Q: What does HSE06 give for LaMn2 in Fd-3m (remark: not the ground state; doubtful)?
A: The bulk modulus B is 43 GPa.

Q: What does rVV10 give for PbH2S2 in P-3m1?
A: The volume is 21.2 Å³ per atom.

Q: What does LDA give for La6Al2O in Fm-3m?
A: The calculated energy band gap is 0.00 eV.

Q: What does PBEsol give for MgLiSeH in R-3m?
A: The formation enthalpy is -0.73 eV per atom.

Q: What does PBEsol give for Ti2MnFe in Fm-3m?
A: The calculated energy band gap is 0.00 eV.

Q: What does MACE-MPA-0 (machine-learned potential) give for Cd4MgO5 in I4/m (uniaxially strained by +2% along [100])?
A: The volume is 12.9 Å³ per atom.

Task: estimate the HSE06 result for Al2BNP2 in Cm (in the unit cell of Ga2BNP2).
Answer: calculated smallest valence-to-conduction band gap at the same k-point 1.219 eV

Q: What does ωB97X give for Cs2MoOBr5 in I4mm?
A: The magnetic moment per atom is 0.11 μ_B/atom.

Q: What does GAM give for Sn3Ag2 in P63/mmc?
A: The electronic DOS in a window of about ±0.2 eV centered on the Fermi energy is 0.446 states/eV per atom.

Q: What does PET-MAD-S 1.6 (machine-learned potential) give for tetragonal perovskite HfSrO3 (uniaxially strained by -1.5% along [110])?
A: The volume is 13.5 Å³ per atom.

Q: What does OFR2 give for AlAuV4C2 in P-6m2?
A: The volume is 12.0 Å³ per atom.

Task: estimate the r²SCAN result for MnFe6Ge6 in P6/mmm (+2% uniaxial strain along [11-20], other dimensions held).
Answer: electronic DOS in a window of about ±0.4 eV centered on the Fermi energy 0.456 states/eV per atom, spin polarization near EF -19.91 %, highest spin magnetic moment among all atomic sites 3.964 Bohr magnetons, energy difference ΔE with respect to the unstrained lattice 3.995 meV per atom and axial stress under uniaxial loading (tensile positive) 4.683 GPa

Task: estimate the GFN1-xTB (tight binding) result for B4N3P in Amm2.
Answer: GH 231.9 GPa, Hill Young's modulus EH 548.2 GPa, polycrystalline Poisson's ratio ν (Hill average) 0.182, empirical Vickers hardness estimate 35.01 GPa, polycrystalline P-wave velocity 13.57 km/s and polycrystalline transverse sound velocity 8.461 km/s

Task: estimate the SevenNet-l3i5 (machine-learned potential) result for WHf4C2N3 in I4mm (remark: without LO-TO splitting).
Answer: highest-frequency Γ mode without LO–TO splitting 624 cm^-1

Task: estimate the PBEsol result for AlKSiO4 in I-4 (biaxially strained by -0.5% in the (001) plane).
Answer: volume 15.4 Å³ per atom
As measured, unstrained AlKSiO4 (P63) has a volume of 14.35 Å³/atom (diffraction).

Q: What does HSE06 give for Ta2W3Co4 in P-3m1?
A: The calculated energy band gap is 0.00 eV.

Q: What does r²SCAN give for Ta4WCrZr2C8 in P-1 (biaxially strained by +1.5% in the (001) plane)?
A: The magnetic moment per atom is 0.14 μ_B/atom.

Q: What does r²SCAN give for V2Se3 in P-31c?
A: The crystallographic density Dx is 5.521 g/cm^3, the mean NN distance is 2.505 Å, the cell length a is 6.345 Å, the cell length c is 11.69 Å and the average nearest-neighbor distance at the 6-coordinate V site is 2.562 Å.

Q: What does optPBE-vdW give for Zr2HfS5Te in P1 (biaxially strained by -2% in the (001) plane) (remark: doubtful)?
A: The CBM effective mass is 0.50 mₑ.

Task: estimate the revTPSS result for Ba2In2O5 in Ima2 (+1% biaxial strain in the (001) plane, other dimensions held).
Answer: calculated energy band gap 0.96 eV
Measurements on Ba2In2O5 (Ima2) find an optical gap of 2.94 eV (at an unstated temperature, by diffuse reflectance spectroscopy, on a polycrystal).

Q: What does LDA give for Co3CuO in Pm-3m?
A: The calculated energy band gap is 0.00 eV.

Task: estimate the r²SCAN result for Al4Co3Ru in P4/mmm.
Answer: crystallographic density Dx 6.775 g/cm^3, mean NN distance 2.480 Å, cell length a 4.057 Å, cell length c 5.745 Å and average nearest-neighbor distance at the 12-coordinate Co site 2.611 Å

Task: estimate the PBEsol result for Al2Ga3ScN6 in C222.
Answer: CBM effective mass 0.29 mₑ

Q: What does PBEsol give for SnZn4Cu5 in P4/mmm?
A: The electronic DOS in a window of about ±0.2 eV centered on the Fermi energy is 0.271 states/eV per atom.